Computed values

At the HSE06 hybrid DFT level, orthorhombic barium diiodide in Pnma shows a calculated band gap of 4.43 eV.
At the HSE06 hybrid DFT level, tetragonal caesium superoxide shows a calculated band gap of 2.05 eV.
At the revTPSS level, NaSmP2S6 in P21/c (remark: 4f levels left out) shows a calculated band gap of 2.93 eV.
According to DFT (PBEsol), indium orthovanadate in Cmcm has a calculated band gap of 3.13 eV.
According to mBJ, tetragonal TlInSe2 in I4/mcm (on the r2SCAN+rVV10 structure) has a calculated band gap of 1.23 eV. Experiment gives it a band gap of 1.21 eV (single crystal, indirect).
At the vdW-DF3-opt2 level, KAg2SbS3 in P-1 shows a calculated band gap of 1.52 eV.
According to HSE06 hybrid DFT, D-type dierbium trisulfide (at the r2SCAN geometry) (remark: 4f levels left out) has a calculated band gap of 2.29 eV. As measured, it has a band gap of 2.58 eV (monoclinic, single crystal).
At the B3LYP level, bismuth tellurium iodide in P3m1 (after r2SCAN+rVV10 structural relaxation) (remark: it relaxed far from the starting structure) shows a calculated band gap of 2.06 eV. When BiTeI (P3m1) is measured, the band gap is 0.36 eV (trigonal polar layered, optical spectroscopy).